{"compound": "GeN8Si2Sn3", "space_group": "Pm, No. 6", "system": "-1.5% biaxial strain in the (010) plane", "method": "GGA-PBEsol", "volume [Å³ per atom]": 13.3}
{"compound": "As4CaMgZn4", "space_group": "P2/m, No. 10", "method": "LDA+U", "volume [Å³ per atom]": 18.5}
{"compound": "SSeW", "system": "isolated sheet, +1.5% uniaxial strain along a shortest lattice vector, other dimensions held", "method": "HSE", "computed band gap [eV]": 2.22}
{"compound": "C4SiTa3", "space_group": "P-43m, No. 215", "method": "GGA-PBE", "density of states within about 0.2 eV of the Fermi level [states/eV per atom]": 0.554}
{"compound": "thortveitite (scandium disilicate)", "method": "rigid-ion Morse (force field)", "volume [Å³ per atom]": 11.7, "measured": "volume 11.47 Å³/atom (diffraction)"}
{"compound": "AlB5N6", "space_group": "Cm, No. 8", "system": "at 4 GPa", "method": "PW91", "computed smallest direct gap [eV]": 5.711}
{"compound": "CoNi", "space_group": "Fd-3m, No. 227", "method": "revTPSS", "magnetic moment [μB per atom]": 1.13, "measured": "Co0.5Ni0.5 (alloy, Fm-3m): saturation moment per atom 1.14 μB"}
{"compound": "S8Sn3Zr", "space_group": "P-3m1, No. 164", "method": "r2SCAN+rVV10", "electron effective mass [electron masses]": 0.56}
{"compound": "As2Sb2Zn4Zr", "space_group": "P4/mmm, No. 123", "system": "+1.5% biaxial strain in the (001) plane", "method": "GGA-PBEsol", "lattice constant a [Å]": 3.994, "lattice constant c [Å]": 12.58, "density [g/cm³]": 6.173, "mean distance to the nearest neighbour [Å]": 2.668, "shortest distance from Zn to its first shell of neighbours [Å]": 2.620, "longest distance from Zn to its first shell of neighbours [Å]": 2.824}
{"compound": "Ba2O9SrTi3", "space_group": "Cm, No. 8", "system": "+0.5% biaxial strain in the (001) plane", "method": "GGA-PBE", "electron effective mass [electron masses]": 1.26}
{"compound": "BGe2Sc2", "space_group": "I4/mmm, No. 139", "method": "GGA-PBEsol", "volume [Å³ per atom]": 18.3}
{"compound": "MoS2Se2Sn", "space_group": "P3m1, No. 156", "system": "+0.8% biaxial strain in the (0001) plane", "method": "DFT-LDA", "density of states within about 0.2 eV of the Fermi level [states/eV per atom]": 0.264, "energy relative to the unstrained cell [meV/atom]": 1.025, "mean in-plane stress, positive in tension [GPa]": 1.220}
{"compound": "AgCo2Cu2", "space_group": "R-3m, No. 166", "system": "+1.2% biaxial strain in the (0001) plane", "method": "EAM (force field)", "volume [Å³ per atom]": 13.1}
{"compound": "Cl6HfZr", "space_group": "P312, No. 149", "system": "at 1.5 GPa", "method": "DFT-LDA", "volume [Å³ per atom]": 20.7}
{"compound": "tungsten mononitride (WN)", "space_group": "I4/mmm, No. 139", "system": "+2.4% biaxial strain in the (001) plane, other dimensions held", "method": "GGA-PBE", "remark": "doubtful", "energy relative to the unstrained cell [meV/atom]": 31.89}
{"compound": "cubic lead scandium niobate", "space_group": "Fm-3m, No. 225", "method": "GGA-PBE", "volume [Å³ per atom]": 13.8}
{"compound": "C4Si3Sn", "space_group": "P-43m, No. 215", "system": "-0.5% uniaxial strain along [111]", "method": "PET-MAD-S 1.6 (machine-learned potential)", "lowest optical phonon at the zone centre (negative if imaginary) [cm⁻¹]": 232.2}
{"compound": "AlN3Sc2", "space_group": "P-3m1, No. 164", "system": "P3m1 order with 17% unlike pairs", "method": "MACE-MPA-0 (machine-learned potential)", "energy relative to the P-3m1 order with 33% unlike pairs [meV/atom]": 15.43}
{"compound": "NbO4W", "space_group": "Cmmm, No. 65", "system": "+3% biaxial strain in the (001) plane", "method": "GGA-PBE", "lowest optical phonon at the zone centre (negative if imaginary) [cm⁻¹]": 149.9}
{"compound": "Ni3Cu3Al2", "space_group": "P-4m2", "method": "EAM (force field)", "remark": "without LO-TO splitting", "highest zone-center phonon [cm⁻¹]": 310}
{"compound": "B8CaMg", "space_group": "Pmn21, No. 31", "method": "PET-OMat-S (machine-learned potential)", "remark": "without LO-TO splitting", "highest zone-center phonon [cm⁻¹]": 1091}
{"compound": "AlInSb2", "space_group": "R3m, No. 160", "system": "+1.5% biaxial strain in the (0001) plane", "method": "GGA-PBE", "computed band gap [eV]": 0.38}
{"compound": "Fe2NiPt", "space_group": "Pmmm, No. 47", "system": "+1.2% uniaxial strain along [010]", "method": "GGA-PBEsol", "density of states within about 0.2 eV of the Fermi level [states/eV per atom]": 0.640, "mean Fermi velocity [10⁵ m/s]": 4.084, "spin polarisation near the Fermi level [%]": -39.60, "largest spin moment on one atom [μB]": 2.677, "energy relative to the unstrained cell [meV/atom]": 1.073, "uniaxial stress, positive in tension [GPa]": 2.459}
{"compound": "BiSbSeTe2", "system": "isolated sheet, +1% biaxial strain in its plane", "method": "GGA-PBE", "remark": "doubtful", "electron affinity [eV]": 4.71}
{"compound": "In2AlGaSbAs3", "space_group": "R3m", "method": "MACE-MPA-0 (machine-learned potential)", "remark": "without LO-TO splitting", "highest zone-center phonon [cm⁻¹]": 342}
{"compound": "antimony telluride (Sb2Te3)", "system": "isolated sheet, -3% biaxial strain in its plane", "method": "PBE+D3(BJ)", "energy relative to the unstrained cell [meV/atom]": 15.57, "mean in-plane stress, positive in tension [N/m]": -2.715}
{"compound": "O8Si3Sn", "space_group": "C2/m, No. 12", "system": "+1% biaxial strain in the (100) plane, other dimensions held", "method": "GLLB-SC", "hole mass (harmonic mean over directions) [m_e]": 1.598}
{"compound": "SeTeW", "space_group": "P-6m2, No. 187", "system": "P-6m2 order with 7% unlike pairs", "method": "MACE-MPA-0 (machine-learned potential)", "remark": "doubtful: it includes the strain energy of another functional's geometry", "energy relative to the P-6m2 order with 0% unlike pairs [meV/atom]": -6.960}
{"compound": "HfSe4Ti", "space_group": "P-3m1, No. 164", "method": "vdW-DF-C09", "density of states within about 0.2 eV of the Fermi level [states/eV per atom]": 0.159}
{"compound": "Sn3CdO4", "space_group": "Cm", "method": "DFT-LDA", "remark": "doubtful: it relaxed to a cell whose proportions differ from the given one's by over 8%", "lowest optical phonon at the zone centre (negative if imaginary) [cm⁻¹]": -46.08}
{"compound": "BiCdClS2", "system": "isolated sheet", "method": "GGA-PBEsol", "mean distance to the nearest neighbour [Å]": 2.502, "height between the outermost atoms [Å]": 5.763, "lattice constant a [Å]": 5.568, "lattice constant b [Å]": 7.947, "mean distance from the S site to its first shell of neighbours [Å]": 2.868}
{"compound": "WO2", "space_group": "P21/c", "method": "r²SCAN", "remark": "doubtful: it includes the strain energy of another functional's geometry", "formation energy [eV per atom]": -1.79, "measured": "formation enthalpy -570 kJ/mol (298 K)"}